Simulation summary

ordered Cd₀.₂Zn₀.₈O (I4̄, No. 82) | hybrid DFT (HSE06) | mean atomic volume 13 Å3/atom
Hf2ZrMo3N6 (P-62m) | PET-OMat-S (machine-learned potential) | mean atomic volume 11 Å3/atom
Pb₂OF₂ (P4₂/nmc, No. 137) | r2SCAN+rVV10 | mean atomic volume 19 Å3/atom; vs measured: volume = 19.02 Å³/atom (diffraction)
Ga4Se3S (Cm) | PET-MAD-S 1.6+D3(BJ) (machine-learned potential) | mean atomic volume 24 Å3/atom
Pb₆HfO₈ (Fm3̄m, No. 225) | DFT-PBEsol | mean atomic volume 18 Å3/atom
Mo₃CoNi₂Si₃ (Imm2, No. 44) | r2SCAN+rVV10 | mean atomic volume 14 Å3/atom
TiZnGa (P6̄m2, No. 187) | DFT-PBEsol | mean atomic volume 15 Å3/atom
MgPdAu₆ (Fmmm, No. 69) | EAM (force field) | mean atomic volume 17 Å3/atom
NbSn₂S₆ (C2/m, No. 12) | HSE06+D3(BJ) | mean atomic volume 21 Å3/atom
TaWAs₂ (Pmn2₁, No. 31) | DFT-PBEsol | mean atomic volume 17 Å3/atom
Pu3Ga (Pm-3m) | DFT (LDA) (remark: not the ground state) | mean atomic volume 21 Å3/atom
AgSbOS (P4/nmm, No. 129) | HSE06+D3 | mean atomic volume 16 Å3/atom